compound	space group	system	measured	method	remark	result
Zn3Hg2MgSe6	P3m1, #156	-	-	DFT (r2SCAN)	-	directional harmonic mean hole mass ⟨1/mh*⟩⁻¹ 0.288 m0
Zn2ScHf	Fm-3m, #225	-	-	DFT-LDA	-	density of states N(E) averaged over approximately EF ± 0.2 eV 0.923 states/eV per atom; average vF 2.493 10⁵ m/s
InPdPtSc	F-43m, #216	-3.6% (111) biaxial strain, out-of-plane dimension fixed	-	DFT (r2SCAN)	-	mean nearest-neighbour distance 2.737 Å; shortest Pd–X distance (X in the first shell) 2.735 Å; d_max from Pd to its first coordination shell 2.844 Å
TaAsO5	P4/nmm, #129	-	-	hybrid DFT (HSE06)	-	calculated lowest direct band-gap energy E_dir 6.080 eV
MoP2	C2/m	+3% biaxial strain in the (001) plane, other dimensions held	-	r²SCAN+D3(BJ)	-	density of states N(E) averaged over approximately EF ± 0.2 eV 0.276 states/eV per atom; ΔE vs. the undeformed cell 33.04 meV per atom; mean biaxial stress (tension positive) 11.31 GPa
ordered Ga0.6Al0.4As0.8Sb0.2	R3m, #160	-	-	DFT (r2SCAN)	doubtful: the gap is so narrow that the bands may be inverted	effective mass of electrons 0.06 m0
CdZn2Sc3	P4/mmm, #123	same cell size and shape as Sc3Zn2In	-	DFT-LDA	-	density of states N(E) averaged over approximately EF ± 0.2 eV 1.028 states/eV per atom
magnesium cyanamide (MgCN2)	R-3m, #166	-	-	PET-MAD-S 1.6 (machine-learned potential)	-	volume per atom 7 Å³/atom
IrLaGe3	I4mm, #107	-	band gap = 0 eV (a metal, no gap)	DFT (r2SCAN)	-	calculated band gap Eg 0.0 eV
Zn3SnSe2Te2	Amm2, #38	-	-	PET-OMAD-S (machine-learned potential)	without LO-TO splitting	maximum zone-center phonon frequency (no LO-TO splitting) 220 1/cm
PdMn3C	Pm-3m, #221	-	-	AM05+SOC	not the ground state	net spin moment 1.8 μB per atom
NbV4B4	I4/m, #87	-	-	DFT-LDA	-	density of states N(E) averaged over approximately EF ± 0.2 eV 0.528 states/eV per atom
Zn3PI3	Pm, #6	uniaxial strain ε = -2.4% along [100]	-	HSE03	-	calculated lowest direct band-gap energy E_dir 2.836 eV
Ge3Si2C	P3m1, #156	-	-	DFT (PBEsol)	-	θD from the mean sound velocity 455.8 K
ordered In2Si1.5Ge0.5O7	Pm, #6	-	-	DFT (PBEsol)	-	calculated lowest direct band-gap energy E_dir 2.217 eV
ordered Cs0.5Rb0.5YSe2	P-6m2, #187	-	-	PET-OMAD-S (machine-learned potential)	-	bulk modulus 37 GPa
indium bismuthide (InBi)	P4/nmm, #129	[100]–[001] shear strain: +1.5%	-	DFT (r2SCAN)	doubtful: it relaxed to a cell whose proportions differ from the given one's by over 8%	lowest ω_opt(Γ) (< 0 if imaginary) 40.96 1/cm
In2CoNiSb2	R3m	-	-	DFT (r2SCAN)	-	calculated band gap Eg 0.0 eV
Cu5Co	P4/mmm, #123	uniaxial strain ε = +1.5% along [001]	-	DFT (r2SCAN)	-	density of states N(E) averaged over approximately EF ± 0.2 eV 0.390 states/eV per atom; spin polarization near the Fermi level -32.10 %; highest spin moment of any atom 1.954 μB; ΔE vs. the undeformed cell 0.940 meV per atom; longitudinal stress in uniaxial tension (+) or compression (−) 1.832 GPa
MgZrRuAu	P4mm	-	-	DFT-LDA	-	volume per atom 17 Å³/atom
YSc5Al4	P4/mmm	-	-	PET-OMat-S (machine-learned potential)	-	volume per atom 21 Å³/atom
rhombohedral perovskite potassium niobate	-	+1.6% isotropic strain within the (11-20) plane	-	hybrid DFT (HSE06)	-	calculated band gap Eg 3.7 eV
NiCo2FeN	P4/mmm, #123	same cell size and shape as FeCo2PdN	-	DFT (r2SCAN)	-	mean nearest-neighbour distance 2.052 Å; ⟨dNN⟩ (Ni site, 12-fold coordination) 2.692 Å
CdAl4P4Te	R3m	-	-	DFT (PBEsol)	without LO-TO splitting	maximum zone-center phonon frequency (no LO-TO splitting) 438 1/cm